Computed values

Q: What does a Pourbaix diagram (r²SCAN+rVV10, with tabulated energies of ions and oxides) give for BrLaN₂Th (P3m1, #156) (pH: 7)?
A: The aqueous decomposition free energy ΔG_pbx at 1.23 V and pH 7 is 3.01 eV/atom, the proportion of atoms other than O and H forming aqueous or gaseous species at 1.23 V and pH 7 is 80 % and the Pilling–Bedworth ratio for the O-containing solids formed at pH 7 and 1.23 V is 0.4.

Q: What does a Pourbaix diagram (r²SCAN, with tabulated energies of ions and oxides) give for AuInMg (F4̄3m, #216) (pH: 7)?
A: The aqueous decomposition free energy ΔG_pbx at 1.23 V and pH 7 is 3.23 eV/atom, the proportion of atoms other than O and H forming aqueous or gaseous species at 1.23 V and pH 7 is 33 % and the Pilling–Bedworth ratio for the O-containing solids formed at pH 7 and 1.23 V is 0.9.

Task: estimate the a Pourbaix diagram (r²SCAN+rVV10, with tabulated energies of ions and oxides) result for SrIn3 (I4/mcm) (pH: 7).
Answer: aqueous decomposition free energy ΔG_pbx at 1.23 V and pH 7 4.86 eV/atom, proportion of atoms other than O and H forming aqueous or gaseous species at 1.23 V and pH 7 25 % and Pilling–Bedworth ratio for the O-containing solids formed at pH 7 and 1.23 V 1.7

Task: estimate the a Pourbaix diagram (r²SCAN+rVV10, with tabulated energies of ions and oxides) result for BaBiPt (P6̄m2, #187) (pH: 7).
Answer: aqueous decomposition free energy ΔG_pbx at 1.23 V and pH 7 3.09 eV/atom, proportion of atoms other than O and H forming aqueous or gaseous species at 1.23 V and pH 7 33 % and Pilling–Bedworth ratio for the O-containing solids formed at pH 7 and 1.23 V 0.7

Task: estimate the a Pourbaix diagram (r²SCAN, with tabulated energies of ions and oxides) result for Pt₂ScTi (Fm3̄m, #225) (pH: 7).
Answer: aqueous decomposition free energy ΔG_pbx at 1.23 V and pH 7 4.16 eV/atom, proportion of atoms other than O and H forming aqueous or gaseous species at 1.23 V and pH 7 0.0 % and Pilling–Bedworth ratio for the O-containing solids formed at pH 7 and 1.23 V 1.8

Q: What does a Pourbaix diagram (r²SCAN, with tabulated energies of ions and oxides) give for Mg₃NiPt₂Sn₃ (I4̄m2, #119) (pH: 7)?
A: The aqueous decomposition free energy ΔG_pbx at 1.23 V and pH 7 is 3.92 eV/atom, the proportion of atoms other than O and H forming aqueous or gaseous species at 1.23 V and pH 7 is 44 % and the Pilling–Bedworth ratio for the O-containing solids formed at pH 7 and 1.23 V is 1.0.